Within r2SCAN+rVV10, TiCs2S4 (space group Cmcm) is found to have an average volume per atom of 28.7 Å³ per atom.
InAu2Nd (space group Cmcm) (spin-unpolarized) was studied in DFT (PBE), where its average volume per atom equals 23.7 Å³ per atom. Measurements on InAu2Nd (Fm-3m) find a volume of 21.71 Å³/atom (diffraction).
MoLiO2 (space group F-43m) was studied in r2SCAN meta-GGA, where its average volume per atom equals 9.1 Å³ per atom.
AlBaGe (space group P-6m2) was studied in r2SCAN meta-GGA, where its average volume per atom equals 28.5 Å³ per atom.
tetragonal MoBaO4 was studied in r2SCAN+rVV10, where its average volume per atom equals 16.5 Å³ per atom. In experiments on it, the volume is 16.67 Å³/atom (298 K, diffraction).
Within r2SCAN+rVV10, Cs2SnF6 (space group P-3m1) is found to have an average volume per atom of 18.5 Å³ per atom.
Within DFT (PBE), BeB2C2 (space group P-4m2) is found to have an average volume per atom of 6.3 Å³ per atom.
PbSeO3 (space group Pc) was studied in DFT (PBE), where its average volume per atom equals 17.3 Å³ per atom. When PbSeO3 (P21/m) is measured, the volume is 15.93 Å³/atom (diffraction).